ScInS2 in R3m, #160 was studied in DFT-LDA, where its calculated band gap equals 0.17 eV. NaGaAs in C2/m, #12 (P = 6 GPa) was studied in r²SCAN (remark: without LO-TO splitting), where its highest zone-center phonon frequency equals 289 cm-1. MnAl5 in P-62m, #189 (biaxial ε∥ = +0.5%, (0001) plane) was studied in DFT-LDA, where its volume equals 13.8 Å³/atom. FeRu3Al8 in Immm, #71 was studied in r²SCAN, where its density equals 5.925 g/cm³, its mean distance to the nearest neighbour equals 2.545 Å, its lattice constant a equals 4.371 Å, its lattice constant b equals 8.437 Å, its lattice constant c equals 8.739 Å and its mean distance from Ru to its 14 nearest neighbours equals 2.762 Å. Within GGA-PBEsol, AgBGeO4 in I-4, #82 (remark: without LO-TO splitting) is found to have a highest zone-center phonon frequency of 921 cm-1. In4AlPAs4 in Imm2, #44 (under uniaxial strain of +3% in the [100] direction) was studied in GGA-PBEsol, where its volume equals 26.8 Å³/atom. Within HSE, Hf2TiPt9 in P-3m1, #164 (biaxial ε∥ = -1.5%, (0001) plane) is found to have a calculated band gap of 0.00 eV. Within GGA-PBEsol, TiVRu2 in P4/mmm, #123 is found to have a bulk modulus of 255 GPa. SrInZn2Ga in Imm2, #44 was studied in GGA-PBEsol, where its formation energy equals -0.33 eV/atom. ZrHf2TaN4 in P2/m, #10 was studied in r²SCAN, where its density of states within about 0.2 eV of the Fermi level equals 0.343 states/eV per atom. Y2Pt2Ag in Immm was studied in HSE, where its density of states within about 0.2 eV of the Fermi level equals 0.401 states/eV per atom. Within r²SCAN, RbCdInCl6 in P312, #149 is found to have a calculated band gap of 4.26 eV. Within r2SCAN+D3(BJ), As2SSe2 in R-3m, #166 (biaxial ε∥ = +3%, (0001) plane) is found to have a strain normal to the (0001) plane of -2.748 %. 3R-tantalum(IV) selenide (shear strain of +4.5% between the [1-100] and [11-20] directions) was studied in r2SCAN+D3(BJ), where its lowest optical phonon at the zone centre (negative if imaginary) equals 139.7 cm⁻¹. RbK2I3 in P-3m1, #164 was studied in r²SCAN, where its formation energy equals -1.83 eV/atom. Within vdW-DF3-opt2, Rh3Al in P4/mbm, #127 (constrained to the Pd3Al lattice) is found to have a density of states within about 0.4 eV of the Fermi level of 1.009 states/eV per atom. Within r²SCAN, Cs2Li2Cd2Se3S in C2 is found to have a formation energy of -1.26 eV/atom. Sc2AlIn in Fm-3m, #225 (constrained to the Sc2ZnIn lattice) was studied in r²SCAN (remark: without LO-TO splitting), where its highest zone-center phonon frequency equals 259 cm-1. Ca2SnSe2S2 in Pbam, #55 was studied in HSE, where its calculated band gap equals 1.25 eV. Within LAK, TaCo3 in Fmmm, #69 is found to have a density of states within about 0.4 eV of the Fermi level of 0.744 states/eV per atom, a spin polarisation near the Fermi level of -58.97 % and a largest spin moment on one atom of 1.441 μB. Within SevenNet-l3i5 (machine-learned potential), MnZn12 in Im-3 is found to have a volume of 15.3 Å³/atom. chalcopyrite MgSnP2 was studied in PET-OMAD-S (machine-learned potential), where its volume equals 24.8 Å³/atom. Within HSE, Zr2Co in I4/mcm, #140 is found to have a volume of 18.3 Å³/atom. Experiment gives Zr2Co (I4/mcm) a volume of 18.62 Å³/atom (diffraction). Within GGA-PBEsol, HfRuP in P-62m (remark: doubtful) is found to have a resistivity from phonons at 300 K (in the basal plane) of 399.1 μΩ cm, a resistivity from phonons at 300 K (along c) of 73.29 μΩ cm, an electron-phonon coupling constant λ of 1.381 and an electrons' mean free path at 300 K of 1.105 nm.